triclinic YPSe₄ (P-1) by HSEsol => theoretical electronic band gap 2.10 eV
Pb2ZnO2BrCl (Cm) by DFT-HSE06 => theoretical electronic band gap 3.32 eV
orthorhombic KZnAuSe₂ (Cmme) by DD-r²SCANH => theoretical electronic band gap 2.77 eV
monoclinic KLi₂SbSe₃S (Cm) by DFT-HSE06 => theoretical electronic band gap 2.25 eV
ScNbMoGa (P4mm), +1% biaxial strain in the (110) plane by r²SCAN+rVV10 => theoretical electronic band gap 0.00 eV
Cu2SiS3 (Cmc21), -2% uniaxial strain along [100] by B3LYP => theoretical electronic band gap 2.69 eV [experimental value: unstrained Cu2SiS3 (Cc): band gap 2.56 eV (powder)]
trigonal CsYHgBr₆ (P312), at a pressure of 1 GPa by DFT (LDA) => theoretical electronic band gap 1.83 eV
trigonal Nb₃Mo₃Al₂C₄ (P3m1) by DFT-PBEsol => theoretical electronic band gap 0.00 eV